DFT results

SevenNet-l3i5 (machine-learned potential) gives triclinic Ag2Ga2SeS3 (P1) (-1.2% (001) biaxial strain) a cell volume per atom of 23.0 Å³/atom.
PET-OMAD-S (machine-learned potential) predicts that tetragonal LuHgAlC2 (P-4m2) has a cell volume per atom of 16.0 Å³/atom.
PBE gives CaMgTa2N4 (I-4m2) (-1.5% biaxial strain in the (001) plane) a cell volume per atom of 10.9 Å³/atom.
rigid-ion Morse (force field) predicts that orthorhombic MgCoO2 (Pmmm) has a cell volume per atom of 9.5 Å³/atom.
PBE gives TiNbSi4 (Amm2) a cell volume per atom of 14.7 Å³/atom.
PET-OMat-S (machine-learned potential) predicts that rhombohedral MnAl2TiO6 (R3) has a cell volume per atom of 9.9 Å³/atom.
PBE gives orthorhombic NaLiGe2 (Imm2) a cell volume per atom of 27.3 Å³/atom.
PBE+D3(BJ)+SOC predicts that zincblende AlN has a cell volume per atom of 10.5 Å³/atom. In the lab, AlN (P63mc) shows a volume of 10.43 Å³/atom (diffraction).